CsNiBr3 (P63/mmc): theory against experiment

Lattice constant a. Experiment gives 7.49 Å (hexagonal, doubled cell with c = 12.48 A), 7.431 Å (100 K, diffraction) and 7.5 Å (hexagonal, cell with c = 6.24 A). Calculations give 7.667 Å with HSE06 hybrid DFT and 7.574 Å with r2SCAN meta-GGA.

Lattice constant c. In the lab it is 6.202 Å (100 K, diffraction), 6.24 Å (hexagonal, cell with a = 7.50 A) and 12.48 Å (hexagonal, doubled cell with a = 7.49 A). Calculations give 6.267 Å with r2SCAN meta-GGA and 6.339 Å with HSE06 hybrid DFT.

Volume. In the lab it is 29.66 Å³/atom (100 K, diffraction). Calculations give 32.27 Å³/atom with HSE06 hybrid DFT, 30.05 Å³/atom with SevenNet-l3i5+D3(BJ) (machine-learned potential), 29.72 Å³/atom with r²SCAN+rVV10, 29.32 Å³/atom with DFT (PBEsol), 33.09 Å³/atom with MACE-MPA-0 (machine-learned potential), 32.61 Å³/atom with DFT (PBE), 31.14 Å³/atom with r2SCAN meta-GGA and 29.94 Å³/atom with r²SCAN+U+rVV10.